Calculated properties

## Al2AsP (space group P3m1), -1.5% biaxial strain in the (10-10) plane
GW (G0W0@PBE) results
calculated direct band gap: 2.453 eV

## Mg$_3$Zn$_2$O$_5$ (space group R-3m), -4.5% biaxial strain in the (0001) plane, other dimensions held
PBE results
electron effective mass m*: 0.35 m₀

## germanium difluoride (GeF$_2$) (space group P2$_1$2$_1$2$_1$), +1.5% uniaxial strain along [001]
rev-vdW-DF2 results
harmonic mean of the directional hole effective masses: 2.401 m₀
ΔE vs. the undeformed cell: 0.050 meV/atom
tension-positive uniaxial stress: 0.423 GPa

## In$_4$SbP$_3$ (space group P-43m)
HSE06 results
calculated bandgap energy: 0.8 eV

## NaSb (space group Fm-3m)
PET-OMat-S (machine-learned potential) results
formation enthalpy: 0.2 eV per atom
measured: NaSb (P21/c): formation enthalpy -66.2 kJ/mol (at 298 K)

## ScInN$_2$ (space group R-3m)
PBE results
electron effective mass m*: 0.41 m₀

## Pb$_2$CoF$_6$ (space group Cmce)
PBE+U results
unit-cell parameter a: 17.14 Å
length of lattice vector b: 5.881 Å
c-axis lattice parameter: 5.871 Å

## AgCu$_3$O$_8$ (space group Amm2)
MACE-MPA-0 (machine-learned potential) results
remark: doubtful: it relaxed to a cell whose proportions differ from the given one's by over 8%
mean atomic volume: 13 Å3/atom

## NbWSe$_4$ (space group P-6m2)
rev-vdW-DF2 results
formation enthalpy: -0.7 eV per atom

## YAl$_2$GaN$_4$ (space group Cmmm), +4.5% biaxial strain in the (010) plane
PBE results
calculated bandgap energy: 1.5 eV

## niobium phosphide (NbP) (space group P-6m2), -2.25% biaxial strain in the (10-10) plane
SCAN results
mean atomic volume: 16 Å3/atom

## YCd$_4$PO$_4$ (space group P4/mmm), +2.4% biaxial strain in the (001) plane, other dimensions held
rev-vdW-DF2 results
remark: doubtful: the k-mesh, or the interpolation on it, may be too coarse
electronic DOS g(E$_F$): 0.013 states/eV per atom

## AlB2-type yttrium diboride, -1.5% uniaxial strain along [1-100]
PBEsol results
remark: without LO-TO splitting
highest phonon wavenumber at q = 0 (without LO–TO splitting): 648 cm-1

## BaCo$_2$PAs (space group I4mm)
PBEsol results
mean atomic volume: 18 Å3/atom

## ZrSi$_5$N$_8$ (space group I-4)
GFN1-xTB (tight binding) results
mean atomic volume: 11 Å3/atom

## HfNb$_3$CN$_3$ (space group Amm2)
r²SCAN results
formation enthalpy: -1.2 eV per atom

## Ir$_2$Ni$_2$SiGe (space group P3m1)
PET-OMat-S (machine-learned potential) results
stiffness matrix element C11: 273.6 GPa
stiffness matrix element C12: 239.8 GPa
stiffness matrix element C13: 165.9 GPa
stiffness matrix element C33: 230.3 GPa
stiffness matrix element C44: 11.63 GPa

## Pd$_8$Pb$_3$Si (space group P-6m2), at 12 GPa
r²SCAN results
DOS within ~0.4 eV of E$_F$: 0.397 states/eV per atom

## Y-123 (YBa$_2$Cu$_3$O$_7$)
SevenNet-0 (machine-learned potential) results
mean atomic volume: 14 Å3/atom
measured: volume 13.33 Å³/atom (diffraction)

## In$_4$NPAs$_2$ (space group P-42m)
r²SCAN results
calculated bandgap energy: 0.0 eV

## MgZr2N3Br (space group P4/mmm), on the lattice of MgZr2N3I
PBEsol results
K$_0$: 72 GPa

## Y6MoO12 (space group R-3)
PBE results
mean atomic volume: 14 Å3/atom

## PtNiGe (space group P63/mmc)
SevenNet-l3i5 (machine-learned potential) results
isotropic shear modulus μ (Hill approximation): 32.87 GPa
Hill-averaged Young's modulus: 93.01 GPa
stiffness matrix element C11: 263.2 GPa
stiffness matrix element C12: 182.2 GPa
stiffness matrix element C13: 148.4 GPa
stiffness matrix element C33: 197.0 GPa

## Au$_2$Bi (space group Fd-3m)
PBEsol results
DOS within ~0.2 eV of E$_F$: 0.227 states/eV per atom
isotropic shear modulus μ (Hill approximation): 28.68 GPa
Hill-averaged Young's modulus: 79.86 GPa
stiffness matrix element C11: 154.5 GPa
stiffness matrix element C12: 107.7 GPa
stiffness matrix element C44: 32.86 GPa